crystal, symmetry, theory, cell volume per atom [Å³/atom], experiment
Ag2Te, Pm-3m, PBE, 97.8, "Ag2Te (P21/c): volume 22.56 Å³/atom (297 K, diffraction)"
YbY2O4Cl, No. 123, r2SCAN, 16.5, -
LaCuZnP2, No. 156, r2SCAN+rVV10, 19.1, -
KAgCuF4, No. 119, r2SCAN+rVV10, 15.5, -
TlTbF6, No. 38, optB86b-vdW, 12.2, -
KNaO, C2/m, r2SCAN, 17.8, -
KCrSe2, R3m, r2SCAN, 23.6, -
CoAsTe, P213, r2SCAN+rVV10, 17.7, -
LiNdO2, No. 119, r2SCAN, 12.4, -
AgCuS, No. 62, r2SCAN, 17.8, "AgCuS (Pmc21): volume 17.63 Å³/atom (120 K, diffraction)"
RbKNb2O6, No. 8, r2SCANh, 13.2, -
Ta2VGe6, No. 21, r2SCAN, 15.6, -
RhPd4Zn5, No. 123, r2SCAN, 13.8, -
KTcO2F, No. 123, r2SCAN, 12.9, -
Co2Se2ICl, No. 25, r2SCAN+rVV10, 21.4, -
LiMoO3, No. 9, r2SCAN+U, 10.2, -
Ba2ZnWO6, No. 225, r2SCANh, 13.3, volume 13.37 Å³/atom (diffraction)
CaZnAl, No. 187, r2SCAN, 21.9, -
Ba2NiTcO6, P63mc, r2SCAN+U, 13.6, -
NaCrTiO4, P2/c, r2SCAN, 11.9, -
MnVO3(SO4), P1, r2SCAN+U+rVV10, 12.5, -
Ni6BeP2, No. 189, r2SCAN, 10.3, -
La2CdSb4, No. 115, r2SCAN+rVV10, 30.2, -
LiYSe2, No. 123, r2SCAN, 23.1, -